Computed values

With PBE, we obtain for CoNiSi₂Bi₂ (R3m) a calculated band-gap energy of 0.00 eV.

Calculations on β-Ga2Se3 (Cc) (-1% biaxial strain in the (100) plane) with HSE06@PBE yield a calculated band-gap energy of 1.80 eV. In the lab, unstrained Ga2Se3 (β, Cc) shows a band gap of 2.04 eV (77 K, indirect, electroabsorption).

With r2SCANh, we obtain for Cd₂Zn₃S₃Se₂ (R3m) (uniaxially strained by +1.5% along [0001]) a calculated band-gap energy of 2.25 eV.

Calculations on ordered PdGe₀.₅Si₀.₅ (P2₁/m) (shear strain of +1.5% between the [001] and [100] directions) with rSCAN yield a calculated band-gap energy of 0.00 eV.

Calculations on SrMg (Pm3̄m) with PBEsol+D3(BJ) yield a calculated band-gap energy of 0.00 eV.

Calculations on TaTiGe₂ (Pmmn) (keeping the HfTiGe₂ lattice) with SCAN yield a calculated band-gap energy of 0.00 eV.

With PBE, we obtain for ordered Sn₀.₅Ge₀.₅ (P6₃mc) a calculated band-gap energy of 0.00 eV.

With r2SCAN+rVV10, we obtain for NiBr₂ (R3̄m) a calculated band-gap energy of 1.76 eV. Measurements on it find a band gap of 3.5 eV (single crystal, 100 K, photoconductivity).